Calculated properties

cuprite (red copper oxide), +3% shear, axes [110] and [001] by PET-OMat-S+D3(BJ) (machine-learned potential) (remark: without LO-TO splitting) → ω_max(Γ) 667 cm-1 [measured: unstrained Cu2O (cuprite, Pn-3m): highest zone-centre phonon = 605 cm⁻¹ (single crystal, infrared reflectance with Kramers-Kronig transformation)]